DFT results

Au₂Cu₄Te (space group P4/nmm) by r2SCAN => net spin moment 0.00 Bohr magnetons per atom
InSbSe (space group Pm) by r2SCAN+rVV10 => net spin moment 0.00 Bohr magnetons per atom
TlIn2GaO5 (space group P63/mmc) by HSE06 => calculated band gap Eg 2.04 eV
KPb5LuO12 (space group C2/m) by r2SCAN+rVV10 => E_f -1.46 eV/atom
Zn2GeO4 (space group I-42d) by HSEsol => volume per atom 11.8 Å³ per atom [observed: Zn2GeO4 (R-3): volume 13.41 Å³/atom (diffraction)]
GaMo₃Si₅ (space group C2) by r2SCAN => ρ 6.76 g cm⁻³, formation energy with respect to competing phases 20 meV atom⁻¹, cohesive energy of the solid 5.18 eV/atom, Fermi-level density of states 0.28 per eV per atom
TaCoNiTe₂ (space group Pnma) by r2SCAN+rVV10 => volume per atom 19.7 Å³ per atom
PtMg₂Ca (011) (space group Pnma) by r2SCAN => workfunction 2.75 eV